Calculated properties

| Compound | Symmetry | Case | Functional | Result | measured |
|---|---|---|---|---|---|
| tetragonal La<sub>3</sub>Ni<sub>2</sub>O<sub>7</sub> (La327) | I4/mmm, No. 139 | - | r²SCAN+U | ΔE<sub>f</sub> -2.80 eV atom⁻¹ | - |
| monoclinic Al<sub>2</sub>O<sub>2</sub>ClF | P2<sub>1</sub>/m, No. 11 | - | hybrid DFT (HSE06) | calculated E<sub>gap</sub> 7.39 eV | - |
| cadmium silicon phosphide chalcopyrite | - | - | r²SCAN+rVV10 | elastic shear modulus 42 GPa; Young's modulus E 109 GPa | - |
| CsTlAl2O4 | C2 | - | DFT (PBEsol) | total magnetic moment per atom 0.00 μ_B/atom | - |
| triclinic Ti<sub>2</sub>ZnMgO<sub>6</sub> | P-1, No. 2 | - | DFT (r2SCAN) | calculated E<sub>gap</sub> 3.56 eV | - |
| tetragonal SnMnBa | P4/nmm, No. 129 | - | DFT (r2SCAN) | cell volume per atom 31.2 Å3/atom | - |
| KCdAs | P63/mmc | element: K | r²SCAN, harmonic | r2SCAN frequency of the lowest optical mode at Γ (negative values denote imaginary frequencies) 42 1/cm; max. phonon frequency at q = 0 (r2SCAN, without NAC) 195 1/cm; lowest phonon frequency at cell-doubling wave vectors from r2SCAN (negative values denote imaginary modes) 28 1/cm; r²SCAN minimum phonon frequency (negative if imaginary, otherwise set to 0) 0 1/cm; highest frequency in the r²SCAN phonon dispersion 214 1/cm; average phonon frequency (r2SCAN) 111 1/cm | - |
| hexagonal PdTiAs | P-62m, No. 189 | - | r²SCAN+rVV10 | crystal density 8.11 g/cm³; formation energy with respect to competing phases 31 meV per atom; energy of cohesion 4.94 eV atom⁻¹; N(E<sub>F</sub>) 0.13 per eV per atom | - |
| hexagonal Au<sub>7</sub>Ni<sub>2</sub>P | P-6m2, No. 187 | no spin | DFT (r2SCAN) | crystal density 15.92 g/cm³; energy of cohesion 3.77 eV atom⁻¹; N(E<sub>F</sub>) 0.316 per eV per atom | - |
| cubic AlY<sub>3</sub> | Pm-3m, No. 221 | - | DFT (r2SCAN) | crystal density 4.43 g/cm³; formation energy with respect to competing phases 64 meV per atom; energy of cohesion 4.18 eV atom⁻¹; N(E<sub>F</sub>) 0.79 per eV per atom | - |
| BaPbF4 | P4/nmm | - | rev-vdW-DF2 | calculated smallest direct gap 4.17 eV | - |
| Rb3TaTe4 | I-43m | - | DFT (r2SCAN) | crystal density 4.51 g/cm³; formation energy with respect to competing phases 41 meV per atom; energy of cohesion 3.37 eV atom⁻¹ | - |
| cubic TiSiO<sub>4</sub> (titanium orthosilicate) | F-43m, No. 216 | - | hybrid DFT (HSE06) | calculated E<sub>gap</sub> 5.95 eV | - |
| Ba2CrNpO6 | P4/mbm | - | PET-OMat, harmonic (on a structure that the potential relaxed and DFT didn't) | lowest Γ-point optical phonon frequency from a machine-learned potential (negative if imaginary) 91 1/cm; highest Γ-point phonon frequency without LO-TO splitting (machine-learning potential) 598 1/cm; phonon ω<sub>min</sub> over cell-doubling q (ML potential, < 0 if imaginary) 57 1/cm; largest imaginary phonon frequency from a machine-learning potential (given as negative, 0 if none) 0 1/cm; maximum phonon frequency (machine-learning potential) 610 1/cm; mean phonon frequency ⟨ω⟩ (MLIP) 256 1/cm | - |
| LuPtIn | P-62m | no spin | DFT (r2SCAN) | cell volume per atom 20.8 Å3/atom | - |
| rhombohedral FeRe<sub>3</sub>Zr<sub>2</sub> | R-3m, No. 166 | - | DFT (r2SCAN) | energy difference ΔE = E(AFM) − E(FM) with both states in the same structure 25.7 meV per magnetic atom; shift in FM stabilisation energy relative to antiparallel order for each 1% of volume expansion 0.75 meV per magnetic atom; relative volume difference between parallel and antiparallel spin alignments (parallel minus antiparallel) 0.05 %; ratio of magnetic moment magnitudes, parallel to antiparallel spin order 1.08 | - |
| orthorhombic Ce<sub>2</sub>B<sub>3</sub>C<sub>5</sub> | Amm2, No. 38 | - | DFT (r2SCAN) | total magnetic moment per atom 0.00 μ_B/atom | - |
| trigonal Fe<sub>2</sub>BaSi<sub>2</sub>O<sub>8</sub> | P-3, No. 147 | - | DFT (PBEsol) | crystal density 3.59 g/cm³ | - |
| YPtIn2 | Cmcm | compare: elements | DFT (PBE) | equilibrium volume V<sub>0</sub> (GGA-PBE) 22.46 Å3/atom; formation energy ΔE<sub>f</sub> at the Perdew–Burke–Ernzerhof level -0.752 eV atom⁻¹ | - |
| cubic Os<sub>2</sub>BaKO<sub>6</sub> | Fm-3m, No. 225 | - | DFT (r2SCAN) | crystal density 8.71 g/cm³; formation energy with respect to competing phases 72 meV per atom; energy of cohesion 5.28 eV atom⁻¹; N(E<sub>F</sub>) 0.26 per eV per atom | - |
| hexagonal SiO<sub>2</sub> (silica) | P6<sub>1</sub>, No. 169 | - | DFT (r2SCAN) | compression modulus 24 GPa | SiO2 (P42/mnm): bulk modulus = 308 GPa (Brillouin scattering) |
| Ba3Co2O6 | I4/mmm | - | r²SCAN+U | highest magnetic moment on any atom 2.72 Bohr magnetons; volume magnetization μ<sub>0M</sub> 0.00 T; min(E<sub>non</sub>-FM) − E<sub>FM</sub> -184 meV per magnetic atom | - |
| Pb2ReO5 | C2/m | - | DFT (PBEsol) | ΔE<sub>f</sub> -1.43 eV atom⁻¹ | - |
| rhombohedral FeS (iron(II) sulfide) | R32, No. 155 | double counting: following, kelvin: 600 | PBEsol+DMFT at 600 K | share of the density of states projected onto magnetic ions at the poorer edge of that gap 0.0 % | - |
| triclinic TaHfInO<sub>6</sub> | P-1, No. 2 | - | r²SCANh | cell volume per atom 11.4 Å3/atom | - |
| rhombohedral AgI<sub>2</sub> | R-3m, No. 166 | - | r²SCAN+rVV10 | ΔE<sub>f</sub> -0.15 eV atom⁻¹ | - |
| MoO3 | P4/nmm | - | r²SCAN+U | total magnetic moment per atom 0.00 μ_B/atom | - |
| hexagonal SnPtTm | P-62m, No. 189 | - | DFT (PBE) | elastic shear modulus 54 GPa; Young's modulus E 141 GPa | - |
| triclinic Cs<sub>3</sub>NiO<sub>6</sub> | P-1, No. 2 | - | r²SCAN+U | highest magnetic moment on any atom 0.81 Bohr magnetons; volume magnetization μ<sub>0M</sub> 0.15 T; min(E<sub>non</sub>-FM) − E<sub>FM</sub> 8 meV per magnetic atom | - |
| L12 Pd<sub>3</sub>Mn | - | - | DFT (PBE) | cell volume per atom 15.1 Å3/atom | Pd3Mn (I4/mmm): volume = 14.83 Å³/atom (diffraction) |
| PrMg2Zn4 | P4/nmm | - | DFT (r2SCAN) | crystal density 5.58 g/cm³; N(E<sub>F</sub>) 0.386 per eV per atom | - |
| K2LiLuBi2 | P-4m2 | - | hybrid DFT (HSE06) | calculated smallest direct gap 1.76 eV | - |